First-principles data

Calculations on trigonal copper indium oxide (P3m1) with HSE yield a calculated bandgap energy of 0.00 eV.

With GLLB-SC, we obtain for AlGaP2 (P-4m2) (2 + 2 superlattice) a harmonic average of the effective mass of holes over crystal directions of 0.312 mₑ.

With DFT-LDA, we obtain for tetragonal ordered Mo₀.₅W₀.₅GeSi (P4mm) (superlattice with a 1 + 1 repeat) a volumetric mass density of 9.577 g cm⁻³, an average nearest-neighbor distance ⟨dNN⟩ of 2.608 Å, an a-axis length of 3.236 Å, a lattice parameter c of 7.966 Å, an average nearest-neighbor distance around W (CN = 10) of 2.646 Å and an average nearest-neighbor distance around Mo (CN = 10) of 2.639 Å.

Calculations on rutile germanium dioxide with GGA-PBE yield a volume of 9.8 Å³ per atom. In experiments on it, the volume is 9.26 Å³/atom (diffraction).

With GGA-PBEsol, we obtain for trigonal GaSbAl₂N₂As₂ (P3m1) (superlattice with a 2 + 2 repeat) a volume of 18.6 Å³ per atom.

With PET-MAD-S 1.6 (machine-learned potential), we obtain for monoclinic ordered Cd₀.₇₅Zn₀.₂₅S₀.₅Te₀.₅ (Pm) an E_form of -0.64 eV/atom.

Calculations on Mn2Pt3Ni3 (Pmmm) with GGA-PBEsol yield a calculated bandgap energy of 0.00 eV.

Calculations on orthorhombic ordered Cd₀.₅Hg₀.₅S (Pca2₁) (superlattice with a 2 + 2 repeat) with PET-MAD-S 1.6 (machine-learned potential) yield a volume of 25.8 Å³ per atom.

With PET-OMat-S (machine-learned potential), we obtain for tetragonal ordered SnPbSeTe₀.₅S₀.₅ (P4/mmm) (superlattice with a 1 + 1 repeat) an E_form of -0.43 eV/atom.

With rev-vdW-DF2, we obtain for a two-dimensional structure of molybdenum ditelluride (180°-twisted bilayer, Te-on-Mo stacking) a calculated bandgap energy of 0.95 eV.

With PET-OMAD-S (machine-learned potential), we obtain for trigonal ordered Cd₀.₂₅Hg₀.₂₅Zn₀.₅S₀.₅Se₀.₅ (P3m1) (superlattice with a 1 + 1 repeat) a GH of 20.62 GPa, a VRH-averaged elastic modulus E of 55.54 GPa, an elastic stiffness c11 of 86.71 GPa, an elastic stiffness c12 of 47.76 GPa, an elastic stiffness c13 of 41.54 GPa and an elastic stiffness c33 of 109.3 GPa.

With PET-MAD-S 1.6 (machine-learned potential), we obtain for orthorhombic ordered Hf₀.₅Ti₀.₅PdCdZn (Pmm2) (superlattice with a 1 + 1 repeat) (remark: doubtful) a bulk modulus B0 of 114 GPa.

With WC, we obtain for Mg2LiAu (Fm-3m) (1 + 1 superlattice) a density of electronic states g(E) within roughly 0.4 eV on either side of the Fermi level of 0.325 states/eV per atom.

With rev-vdW-DF2, we obtain for a sheet of CoO2 a magnetic moment per atom of 0.33 μB/atom.

With revPBE, we obtain for Ru2NiPtGeSi3 (Pm) (1 + 1 superlattice) (remark: doubtful: it includes the strain energy of another functional's geometry) an E_form of -0.51 eV/atom.

Calculations on trigonal ordered In₀.₇₅Ga₀.₂₅Te₀.₅S₀.₅ (P3m1) with r2SCAN+D3(BJ) yield a volume of 29.7 Å³ per atom.